DFT results

compound  symmetry  system  expt.  method  remark  result
HfTaSi4  Pmma  fixed TiTaSi4 cell  -  DFT (r2SCAN)  -  electronic density of states near the Fermi level (within about 0.4 eV) 0.322 states/eV per atom
Mn2RuCoGe2  P-6m2  -  -  PET-OMat-S (machine-learned potential)  -  polycrystalline shear modulus in the Voigt-Reuss-Hill approximation 33.59 GPa; Young's modulus E in the Hill approximation 93.41 GPa; elastic stiffness c11 252.0 GPa; elastic stiffness c12 169.9 GPa; elastic stiffness c13 69.17 GPa; elastic stiffness c33 200.4 GPa
LiMn2N2F2  Cm  (001) biaxial strain, ε_∥ = +1%, ε_⊥ = 0  -  PBE+U  not the ground state  calculated band gap E_g 0.64 eV
KNiGa3O6  P-1  -  -  PBE+U  -  a-axis length 7.713 angstrom; b-axis lattice constant 7.891 angstrom; lattice parameter c 8.215 angstrom
Ti5Nb2C3N4  R3m  under an applied pressure of 8 GPa  -  GFN1-xTB (tight binding)  -  cell volume per atom 8.6 A^3/atom
TaNbN2  P-6m2  -  -  DFT (PBE)  -  a-axis length 2.956 angstrom; lattice parameter c 11.57 angstrom; density ρ 11.46 g/cm3; avg. NN distance r_NN 2.233 angstrom
CdZnS2  R3m  -  -  DFT (LDA)  -  calculated minimum direct band gap 1.143 eV
Ga2PSb  R3m  -  -  HSEsol  -  calculated band gap E_g 0.00 eV
B2 ScAg  -  -  volume 19.86 Å³/atom (diffraction)  CHGNet 0.3.0 (machine-learned potential)  -  cell volume per atom 20.4 A^3/atom
cobalt rhodite (CoRh2O4)  Fd-3m  -  -  DFT (PBEsol)  -  cell volume per atom 10.7 A^3/atom
Ge5Si7  P3m1  -  -  hybrid DFT (HSE06)  -  calculated minimum direct band gap 1.395 eV
NiZnInP  P3m1  -  -  SevenNet-0 (machine-learned potential)  without LO-TO splitting  top zone-centre optical mode 356 cm⁻¹
Sn3NiTe4  R3m  -  -  DFT (LDA)  -  electronic density of states near the Fermi level (within about 0.2 eV) 0.552 states/eV per atom
Mn2CoNi  Pmmm  +1.2% equibiaxial strain in (010)  -  DFT (PBE)  -  a-axis length 2.541 angstrom; b-axis lattice constant 3.512 angstrom; lattice parameter c 5.089 angstrom; density ρ 8.317 g/cm3; avg. NN distance r_NN 2.502 angstrom; shortest Co–X distance (X in the first shell) 2.494 angstrom
GaAl2As3  P3m1  -2.4% equibiaxial strain in (0001)  -  hybrid DFT (HSE06)  -  calculated band gap E_g 1.84 eV
InGaBiI  P63mc  -  -  PBE+D3(BJ)  doubtful  electronic density of states near the Fermi level (within about 0.2 eV) 0.080 states/eV per atom
CaGeCS  Pmm2  -  -  DFT (PBE)  -  cell volume per atom 20.3 A^3/atom
GeSi4C5  I-4  -  -  GFN1-xTB (tight binding)  -  cell volume per atom 11.5 A^3/atom
SnGeS2  Pmn21  -  -  DFT (LDA)  doubtful: the k-points may have missed a band edge, or a crossing of bands  calculated band gap E_g 0.70 eV
In3AlP2As2  Cm  -  -  DFT (PBE)  -  enthalpy of formation -0.30 eV/atom
ZrSn3S8  C2/m  +1% [010] uniaxial strain  -  optB88-vdW  -  E_strain 0.794 meV atom⁻¹; σ (uniaxial, tension positive) 1.065 GPa
tellurium-I  -  -  volume 33.99 Å³/atom (diffraction)  revPBE+D3(BJ)  -  cell volume per atom 30.7 A^3/atom
cubic PbTiO3  Pm-3m  -  -  HSEsol  -  calculated minimum direct band gap 2.721 eV
platinum diselenide (PtSe2)  -  isolated sheet, uniaxial ΔL/L_0 = +1.2% along the in-plane direction orthogonal to a shortest lattice vector  -  DFT (PBEsol)  -  calculated band gap E_g 1.33 eV